Computed values

| formula | symmetry | case | theory | remark | result | measured |
|---|---|---|---|---|---|---|
| HfPdAu | I4mm | on the lattice of HfPdCu | PBEsol+SOC | - | density of states within about 0.2 eV of the Fermi energy 0.346 states/eV per atom | - |
| rhombohedral MnCr2GeS6 | R3 | R3-ordered, unlike-pair fraction 75% | r2SCAN-L | - | magnetization M 1.0 Bohr magnetons per atom | - |
| orthorhombic AgHgF5 | Immm | - | SevenNet-0 (machine-learned potential) | doubtful: it relaxed to a cell whose proportions differ from the given one's by over 8% | lowest optical phonon frequency at Γ (imaginary shown as negative) -116.7 cm^-1 | - |
| tetragonal yttrium dicarbide | - | uniaxial strain ε = -1% along [110] | PET-OMat-S (machine-learned potential) | - | mean atomic volume 14 Å³ per atom | unstrained YC2 (I4/mmm): volume 13.95 Å³/atom (diffraction) |
| orthorhombic Ti4PbN2 | Cmcm | - | r2SCAN | - | D_calc 7.434 g/cm^3; mean nearest-neighbour (NN) spacing 2.208 angstrom; cell parameter a 3.246 angstrom; b 10.68 angstrom; length of lattice vector c 11.00 angstrom; ⟨d⟩ from the Pb site to its 6 NNs 2.789 angstrom | - |
| tetragonal PbSnZnSe3 | I4mm | under an applied pressure of 4 GPa | r2SCAN | - | cell parameter a 4.134 angstrom; length of lattice vector c 17.01 angstrom; D_calc 7.180 g/cm^3; mean nearest-neighbour (NN) spacing 2.594 angstrom; min. Zn–1NN distance 2.437 angstrom; d_max from Zn to its first coordination shell 2.480 angstrom | - |
| rhombohedral HgZnSTe | R3m | - | HSE06 | - | electron effective mass m* 0.08 m₀ | - |
| orthorhombic HRhS2 | Pmn21 | biaxial ε∥ = -1.6%, (010) plane | HSE06+D3 | - | mean atomic volume 16 Å³ per atom | - |